Benchmark for TlMo3Se3 (P63/m)

Band gap. Experiment gives 0 eV (a metal, no gap). Calculations give 0.00 eV with r²SCAN, 0.00 eV with r²SCAN+rVV10, 0.00 eV with WC, 0.00 eV with GGA-PBEsol and 0.00 eV with HSE.

Lattice constant a. Measurements give 8.933 Å and 8.934 Å (hexagonal quasi-1D chain structure, X-ray diffraction). Calculations give 8.877 Å with GGA-PBEsol.

Lattice constant c. Experiment gives 4.5 Å (hexagonal). Calculations give 4.471 Å with GGA-PBEsol.